AgMn2InTe4 [I-42m], +1.5% (001) biaxial strain by DD-RSH-CAM → calculated band gap 2.1 eV
InHF2 [C2/m] by DFT-HSE06 → calculated band gap 3.3 eV
CuAu-ordered CuAlSe2 [P-4m2] by ωB97X → calculated band gap 6.5 eV; vs expt.: CuAlSe2 (chalcopyrite, I-42d): band gap = 2.67 eV
PS2 [P21] by DD-RSH-CAM+SOC → calculated band gap 2.8 eV
W5Al [P4/mmm] by DFT-HSE06 → calculated band gap 0.0 eV
ScAlO3 [R3c] by MS2 → calculated band gap 5.2 eV
Na3PO4 [I-42m] by DD-r2SCANH → calculated band gap 8.6 eV
Zn3WN4 [I-42m] by B3PW91 → calculated band gap 3.7 eV; vs expt.: Zn3WN4 (Pmn21): band gap = 4.0 eV (powder, diffuse reflectance)